Calculated properties

According to HSE06 hybrid DFT, PdNi3Si2 (space group P4mm) has an electronic density of states near the Fermi level (within about 0.2 eV) of 0.111 states/eV per atom.
At the r2SCAN meta-GGA level, monoclinic Ag₂GeHgS₂Se₂ (space group C2, No. 5) shows a conduction-band effective mass of 0.08 m_e.
According to PBEsol+SOC, tetragonal Mg₅SeTe₄ (space group I4̄m2, No. 119) ((001)-plane biaxial strain: -1%) has a strain energy of 0.684 meV/atom and a half-trace of the in-plane stress tensor (compression negative) of -0.348 GPa.
At the OFR2 level, infinite-layer CaFeO₂ (space group P4/mmm, No. 123) (lattice parameters set to CaCuO₂ values) shows an electronic density of states near the Fermi level (within about 0.2 eV) of 0.434 states/eV per atom, a mean Fermi velocity ⟨vF⟩ of 3.697 10⁵ m/s, an electron spin polarization in an energy window around EF of -63.01 % and a largest atomic spin magnetic moment of 2.848 μB.
At the DFT (PBEsol) level, orthorhombic GeSiTa₂ (space group Cmmm, No. 65) shows an atomic volume of 15.9 A^3/atom.
According to PET-OMAD-S (machine-learned potential), damiaoite (In₂Pt) ((111)-plane biaxial strain: +1.2%) (remark: without LO-TO splitting) has a highest phonon wavenumber at q = 0 (without LO–TO splitting) of 138 cm^-1.
According to PET-OMat-S (machine-learned potential), monoclinic Hg₃Se₃TeZn (space group Pm, No. 6) has an incompressibility of 41 GPa.
At the PET-OMAD-S (machine-learned potential) level, K2AuH5 (space group I4mm) shows a lowest optical phonon frequency at Γ (imaginary shown as negative) of 33.10 cm^-1.
At the DD-RSH-CAM level, rhombohedral bismuth indium oxide BiInO₃ (space group R3c, No. 161) shows a computed band gap of 5.00 eV.
According to PBEsol on HSE06 bands + SOC, monoclinic Al₃InN₃P (space group Pm, No. 6) ((001)-plane biaxial strain: -0.75%) has an isotropically averaged electron mobility μe at 300 K of 689.8 cm²/(V s), an electron mobility μn (avg. in strained plane, T = 300 K) of 694.0 cm²/(V s), an electron mobility μe normal to the strain plane at 300 K of 681.3 cm²/(V s), a 300 K hole mobility μp, avg. over crystal directions of 78.39 cm²/(V s), a mean μp within the strained plane at T = 300 K of 111.0 cm²/(V s) and a μh,⊥ (⊥ to strained plane, T = 300 K) of 13.09 cm²/(V s).
Experimentally, Li2O (Fm-3m) has a band gap of 8.0 eV. According to evGW0@r²SCAN, antifluorite Li₂O has a computed band gap of 7.83 eV.
At the optB88-vdW level, trigonal Ge₂S₃Se₃Sn (space group P3m1, No. 156) shows a computed band gap of 0.00 eV.
According to MN12-SX, monoclinic barium lanthanum tantalum oxide Ba₂LaTaO₆ (space group C2/m, No. 12) ((001)-plane biaxial strain: -3%) has a computed band gap of 5.03 eV.
According to HSE06 hybrid DFT, orthorhombic niobium antimonide NbSb₂ (space group Immm, No. 71) has an electronic density of states near the Fermi level (within about 0.2 eV) of 0.733 states/eV per atom.
According to DFT (PBEsol), orthorhombic Y₂Pt₂Cu intermetallic (space group Immm, No. 71) has an atomic volume of 19.6 A^3/atom.
According to HSE06 hybrid DFT, monoclinic AsBr₂Pb₄Sb (space group P2/m, No. 10) has a computed band gap of 0.00 eV.
According to r2SCAN meta-GGA, cubic radium selenide RaSe (space group Fm3̄m, No. 225) (lattice parameters set to RaTe values) has a computed min. direct gap of 2.361 eV.
According to DFT-LDA, monoclinic MoS₅SeSnTi (space group Cm, No. 8) (remark: doubtful: it includes the strain energy of another functional's geometry) has a mixing energy relative to SnTi₂S₅Se and SnMo₂S₅Se in the Cm structure of 48.24 meV/atom.
At the r2SCAN meta-GGA level, cubic NbCo₂Zn intermetallic (space group Fm3̄m, No. 225) ((001)-plane biaxial strain: -1.2%) (remark: without LO-TO splitting) shows a highest phonon wavenumber at q = 0 (without LO–TO splitting) of 239 cm^-1.
At the SevenNet-0 (machine-learned potential) level, Ba2MgS2I2 (space group I4/mmm) shows an incompressibility of 28 GPa.
According to rev-vdW-DF2, tetragonal GeLi₂PbS₄ (space group I4̄2m, No. 121) has a computed min. direct gap of 2.230 eV.
According to HISS, MgFeGa (space group I4mm) (remark: not the ground state; doubtful: it relaxed to a cell whose proportions differ from the given one's by over 8%) has an atomic volume of 16.9 A^3/atom.
According to EAM (force field), monoclinic Ta₅Pt intermetallic (space group C2/m, No. 12) has a Hill shear modulus of 61.51 GPa, a VRH Young's modulus of 166.6 GPa, a Poisson's ratio (Voigt–Reuss–Hill average) of 0.354, a polycrystalline longitudinal sound velocity of 3.992 km s⁻¹, a speed of sound (shear waves, polycrystal) of 1.899 km s⁻¹ and a Debye temperature from elastic constants of 243.3 K.
According to revM11, trigonal magnesium zinc selenide MgZn₃Se₄ (space group P3m1, No. 156) (lattice parameters set to MgZn₃S₄ values) has a computed min. direct gap of 7.907 eV.